* rocksalt rubidium bromide: HSEsol computed band gap 5.42 eV [lab value: optical gap 6.6 eV (lowest absorption peak)]